compound	symmetry	system	method	calculated E_gap [eV]	expt.
Tl4O3	-	sheet	PW91	1.04	-
alpha-MoSi2	I4/mmm	-	PBE+D2	0.00	-
TaNbO5	Cmmm, no. 65	-	r2SCAN meta-GGA	1.66	-
WSSe	P-3m1, no. 164	-	DFT (PBE)	0.71	WSSe (P3m1): optical gap 1.89 eV (film, 1 layer, 4 K, reflectance contrast and photoluminescence)
Sr2ZnH6	I4/mmm, no. 139	-	HSE06 hybrid DFT	2.26	-
Y2InGaO6	P-6m2, no. 187	in the Bi2InGaO6 lattice	r2SCAN meta-GGA	2.11	-
Li9P2N	R-3m	-3% biaxial strain in the (10-10) plane	HSE06@PBE	1.67	-
KScHf2O6	Pmm2, no. 25	in the KScTi2O6 lattice	PBE+U	3.71	-
CuPt-ordered In0.5Ga0.5Sb	-	under 4 GPa pressure	DFT-LDA	0.00	In0.5Ga0.5Sb (alloy, F-43m) at ambient pressure: band gap 0.34 eV
WMoS4	P-6m2	+2% biaxial strain in the (0001) plane, other dimensions held	GW (G₀W₀@PBE)	1.09	unstrained WMoS4 (alloy, P63/mmc): band gap 1.4 eV (photoluminescence at ambient conditions)
stannite Cu2ZnGeSe4	I-42m, no. 121	under 6 GPa pressure	WC	0.00	Cu2ZnGeSe4 (phase not stated) at ambient pressure: band gap 1.63 eV (direct)
alpha-cristobalite SiO2	-	under 12 GPa pressure	HSE06@PBE	7.91	SiO2 (P3221): optical gap 8.5 eV (the onset of absorption, not the exciton's peak, at 80 K, by optical absorption, on a single crystal)
CsCl-type TaMo	-	under biaxial strain of +1% in the (111) plane	DFT (PBE)	0.00	-
ScZrH4	R-3m, no. 166	-	DFT-LDA	0.00	-
Sn2HfGeAs4	Cm, no. 8	-	HSE06@PBE	0.74	-
Ce2CdSnO6	R3, no. 146	-	DFT (PBEsol)	0.69	-
MnFe2CoNi8	P4/mmm, no. 123	-4.5% axial strain along [001] at fixed cross-section	DFT (PBE)	0.00	-
ordered SnS0.5Se1.5	-	isolated sheet	HSE06@PBE	1.45	-
Hf2ZrTiSe8	I-42m, no. 121	-	RPBE	0.30	-
Y2Ni3PCl	R3m, no. 160	uniaxially strained by -2% along [0001]	DFT-LDA	0.00	-
Sn2SeTe	R-3m	-	DFT (PBE)	0.00	-
Zn2SnGeO6	R3	+1.5% biaxial strain in the (0001) plane	HSE06@PBE	3.45	-
LiBaGaP2	I-4m2, no. 119	-	HSE06@PBE	1.06	-
zinc-blende GaN	F-43m, no. 216	in the AlN lattice	AM05	2.37	unstrained GaN (zincblende, F-43m): band gap 3.3 eV (0 K)
FeCo	P-6m2, no. 187	in the FePd lattice	PW91	0.00	unstrained FeCo (phase not stated): band gap 0 eV (metallic, no gap)
ordered SnS0.5Se0.5	Pmn2_1, no. 31	-	HSEsol	0.96	-
NaLaS2	R-3m	-	HSE06@PBE	3.51	-
rhombohedral LaGaO3	R-3c	-0.75% uniaxial strain along [0001]	r²SCAN+D4	4.55	unstrained LaGaO3 (Pnma): band gap 4.4 eV
FeNiB	Cm, no. 8	-	DFT (PBEsol)	0.00	-
Hf3ZrO8	P-4m2	-	PBE0	6.83	-
Mo2Se2TeS	-	sheet	HSEsol	0.00	-
NaCl-type CsCl	-	under 3 GPa pressure	GW (G₀W₀@PBE)	7.65	CsCl (Pm-3m) at ambient pressure: band gap 8.3 eV